When Te (P3121) is measured, the highest zone-centre phonon is 142 cm⁻¹ (crystalline tellurium, Raman scattering). trigonal Te was studied in DFT (LDA) (remark: without LO-TO splitting), where its maximum zone-center phonon frequency (no LO-TO splitting) equals 124 1/cm.

NbMoN₂ (No. 164) (uniaxial strain ε = -1% along [0001]) was studied in PET-OMAD-S (machine-learned potential), where its strain energy equals 2.015 meV per atom and its applied uniaxial stress (σ > 0 for tension) equals -6.193 GPa.

Within DFT-PBEsol, Mo₃WS₅Se₃ (No. 156) ((0001) biaxial strain, ε = +0.8%) is found to have a calculated minimum direct band gap of 1.309 eV.

Within HSE06@PBE, Sr₂HfZrO₆ (No. 87) is found to have a calculated bandgap energy of 5.75 eV.

SnGeSi₂O₈ (No. 47) was studied in MACE-MPA-0+D3(BJ) (machine-learned potential), where its softest optical mode frequency at q = 0 (negative if unstable) equals 109.8 1/cm.

Within DFT-PBEsol, K₄Br₃Cl (No. 229) is found to have a bulk elastic modulus of 19 GPa.

Within PET-OMAD-S (machine-learned potential), MgIr2O4 (Fd-3m) (+3% biaxial strain in the (001) plane, other dimensions held) (remark: without LO-TO splitting) is found to have a maximum zone-center phonon frequency (no LO-TO splitting) of 543 1/cm.

Within DFT-r2SCAN, cubic perovskite CaSnO₃ (No. 221) (remark: doubtful) is found to have a harmonic mean of the directional hole effective masses of 1.062 m_e.

Sr₂RuSnO₆ (No. 87) ((100) biaxial strain, ε = +0.5%) was studied in DFT-PBE (remark: not the ground state), where its c-axis length equals 8.236 angstrom, its mass per unit volume equals 6.144 g/cm³, its average nearest-neighbor distance equals 2.136 angstrom, its shortest bond length from Ru to its first coordination sphere equals 1.993 angstrom, its distance from Ru to its farthest first-shell neighbor equals 2.040 angstrom and its strain component in the direction normal to (100) equals -0.455 %.

A freestanding sheet of HfSeTe (isotropic in-plane strain of +1.5%) was studied in DFT-r2SCAN (remark: doubtful), where its EA equals 4.64 eV.

Ti₆GaPb (No. 187) (at a pressure of 8 GPa) was studied in DFT-PBE, where its mean atomic volume equals 16.5 Å³/atom.

Cu₂SeBr₂ (No. 47) (at a pressure of 4 GPa) was studied in r2SCAN+D3(BJ), where its mean density of states in a window of roughly ±0.2 eV centred on E_F equals 0.760 states/eV per atom.

Sr₂AlBiO₆ (No. 123) was studied in MACE-MPA-0 (machine-learned potential), where its Hill shear modulus equals 83.92 GPa, its E_VRH equals 206.3 GPa, its C11 equals 249.8 GPa, its C12 equals 56.64 GPa, its C13 equals 69.34 GPa and its C33 equals 252.6 GPa.

Within DFT-HSE06, ZrTi₃O₈ (No. 115) ((110) biaxial strain, ε = -2.4%) is found to have a calculated minimum direct band gap of 3.656 eV.

Zr2SiN4 (Cc) was studied in SevenNet-0 (machine-learned potential), where its bulk elastic modulus equals 150 GPa.

zincblende GaSb (No. 216) was studied in SevenNet-0+D3(BJ) (machine-learned potential), where its mean atomic volume equals 28.8 Å³/atom.

Within DFT-PBE, a freestanding sheet of GaTe (isotropic in-plane strain of +0.75%) (remark: without LO-TO splitting) is found to have a maximum zone-center phonon frequency (no LO-TO splitting) of 274 1/cm.

Within DFT (LDA), RuCo₂Si₆ (No. 164) is found to have a mean atomic volume of 13.0 Å³/atom.

AgAu₂Sn (No. 216) was studied in PBE+D3(BJ), where its mean atomic volume equals 18.9 Å³/atom.

In experiments on unstrained BiCrO3 (C2/c), the saturation moment per atom is 0.01 μB (in a saturating field, approximate weak net moment of antiferromagnet, below 120 K). Within DFT-PBEsol, BiCrO₃ (No. 155) (uniaxial strain ε = -3% along [0001]) is found to have a net spin moment of 0.60 Bohr magnetons per atom.

Within MACE-MPA-0+D3(BJ) (machine-learned potential), 8H-SiC (No. 186) (uniaxial strain ε = -1.5% along [112̄0]) is found to have a strain energy of 3.021 meV per atom and an applied uniaxial stress (σ > 0 for tension) of -6.280 GPa.

Nb₂ZrMoO₈ (No. 25) (uniaxial strain ε = +3% along [010]) was studied in DFT-PBEsol (remark: doubtful: the cells may be in different spin or electronic states, so their differences needn't come from the stated change), where its net spin moment equals 0.15 Bohr magnetons per atom.

Within DFT-PBE, a freestanding sheet of BiGaSe₂Te (in the BiSbSe₂Te lattice) (remark: doubtful) is found to have an EA of 5.61 eV.

Ta₂Mo₂Se₇Te (No. 6) was studied in DFT (LDA), where its mean density of states in a window of roughly ±0.4 eV centred on E_F equals 0.378 states/eV per atom.

Ca₇Fe₄Ge₁₃ (No. 83) was studied in DFT-PBE, where its unit cell dimension a equals 10.42 angstrom and its c-axis length equals 4.361 angstrom.

Within PBE+D3(BJ), AgSbF₂Br₂ (No. 99) is found to have a mass per unit volume of 5.599 g/cm³, an average nearest-neighbor distance of 2.482 angstrom, a unit cell dimension a of 3.873 angstrom, a c-axis length of 8.451 angstrom and a mean distance d_avg of the 5 nearest atoms from the Ag site of 2.775 angstrom.

Within DFT-r2SCAN, Hf₃Co₄Ni₂Si₆ (No. 22) (remark: doubtful: it includes the strain energy of another functional's geometry) is found to have a formation energy from the elements of -0.72 eV atom⁻¹.

Within MACE-MPA-0 (machine-learned potential), Si₂CO₆ (No. 5) (remark: without LO-TO splitting) is found to have a maximum zone-center phonon frequency (no LO-TO splitting) of 1141 1/cm.

Within DFT-r2SCAN, MoFe₂Al (No. 139) is found to have a mean atomic volume of 12.9 Å³/atom.

NaCuO (No. 139) (under biaxial strain of -3.6% in the (001) plane, other dimensions fixed) was studied in DFT-PBE, where its average nearest-neighbor distance equals 1.982 angstrom, its shortest bond length from Na to its first coordination sphere equals 2.299 angstrom and its distance from Na to its farthest first-shell neighbor equals 2.381 angstrom.

As measured, MoSe2 (2H, P63/mmc) has a highest zone-centre phonon of 353 cm⁻¹ (few layers, film, 2 layers, 300 K, confocal Raman). MoSe2 (R3m) (on the lattice of MoS2) was studied in rVV10 (remark: without LO-TO splitting), where its maximum zone-center phonon frequency (no LO-TO splitting) equals 347 1/cm.

Within LDA+SOC, 4H-GeC ((0001) biaxial strain, ε = +1%) is found to have an average electron effective mass of 0.35 m_e.